Calculated properties

* ZrBa₂S₄ [I4/mmm, no. 139]: rVV10 unit-cell edge length a 4.996 Å, length of lattice vector c 15.870 Å; vs lab value: a = 4.854, c = 15.911 Å (single crystal, 100 K, single-crystal X-ray diffraction)
* YInO3 [P63cm]: B3LYP electronic contribution to the dielectric constant 3.82
* Ba2EuSbO6 [Fm-3m]: BLYP mean atomic volume 16.4 A^3/atom; vs lab value: volume 15.29 Å³/atom (diffraction)
* orthorhombic gadolinium scandate: r²SCAN atomization energy per atom 7.10 eV atom⁻¹
* L12 Rh₃Zr [Pm-3m, no. 221]: LDA longitudinal wave velocity vl 6.15 km/s, transverse sound velocity 3.40 km/s, Debye temperature (ΘD) 459 K; vs lab value: Debye temperature 436 K (calorimetric)
* kosmochlor (CrNaSi₂O₆): HSE06+D3 unit-cell edge length a 9.520 Å, lattice constant b 8.642 Å, length of lattice vector c 5.243 Å, lattice parameter β 107.62 degrees; vs lab value: a = 9.579, b = 8.722, c = 5.267 Å (single crystal, 297 K, single-crystal X-ray diffraction, on the paper's own axes)
* Ba3MgNb2O9 [P-3m1]: PBE+D3 theoretical min. direct gap 3.06 eV
* Tb3Fe5O12 [Ia-3d]: BLYP bulk modulus B0 138 GPa
* Bi₂Ba₃TeO₉ [P-3c1, no. 165], on the r2SCAN structure: DD-r²SCANH with spin-orbit coupling theoretical min. direct gap 3.02 eV
* zirconium tetrachloride [P2/c, no. 13]: LAK mean atomic volume 27.8 A^3/atom; vs lab value: volume 27.82 Å³/atom (diffraction)
* cubic zirconium tungstate [P2₁3, no. 198]: rev-vdW-DF2 unit-cell edge length a 9.244 Å; vs lab value: a = 9.149 Å (298 K, powder X-ray diffraction)
* LaVI5O16 [P21/c]: HSE06+D3 mean atomic volume 14.8 A^3/atom; vs lab value: volume 15.52 Å³/atom (293 K, diffraction)
* MgAl2O4 spinel [Fd-3m]: HSE06+D3 (remark: the highest polar mode's) transverse optical phonon frequency at the Γ point 701 cm^-1
* chalcostibite copper antimony disulfide [Pnma, no. 62]: LAK formation energy from the elements -0.34 eV atom⁻¹; vs lab value: formation enthalpy -0.329 eV per atom (at 298 K, by electromotive force measurements)
* L10 RhTi: vdW-DF2 magnetic moment 0.00 Bohr magnetons per atom
* KInTe₂O₆ [Pnma, no. 62]: optB86b-vdW theoretical min. direct gap 2.77 eV
* cubic BaTiO3 [Pm-3m]: r²SCAN0 formation energy from the elements -3.45 eV atom⁻¹; vs lab value: BaTiO3 (P4mm): formation enthalpy -1659.8 kJ/mol (298 K)
* praseodymium arsenide [Fm-3m, no. 225]: optB86b-vdW unit-cell edge length a 6.044 Å; vs lab value: a = 6.01 Å (NaCl type, 298 K)
* monoclinic gallium(III) oxide, on the r2SCAN structure: DD-RSH-CAM with spin-orbit coupling theoretical band gap 5.67 eV; vs lab value: band gap 4.7 eV (β, approximate)
* rock-salt lead selenide [Fm-3m, no. 225]: rev-vdW-DF2 formation energy from the elements -0.56 eV atom⁻¹; vs lab value: formation enthalpy -102.9 kJ/mol, or -0.5332 eV/atom (298 K)
* eulytite-type bismuth germanate: PBE+D3 mean atomic volume 15.5 A^3/atom; vs lab value: volume 15.34 Å³/atom (diffraction)
* In₃La [Pm-3m, no. 221]: HSE06 Debye temperature (ΘD) 223 K; vs lab value: Debye temperature 168.5 K (calorimetric, from lattice specific heat above 20 K)
* cristobalite-type boron phosphate [I-4, no. 82]: HSE06+D3 electronic contribution to the dielectric constant 2.50; vs lab value: electronic permittivity 2.7 (tetragonal I-4, single crystal, in the basal plane, 300 K, FTIR reflectivity)
* cesium bismuth bromide [P-3m1, no. 164]: LAK mean atomic volume 39.5 A^3/atom; vs lab value: volume 38.79 Å³/atom (diffraction)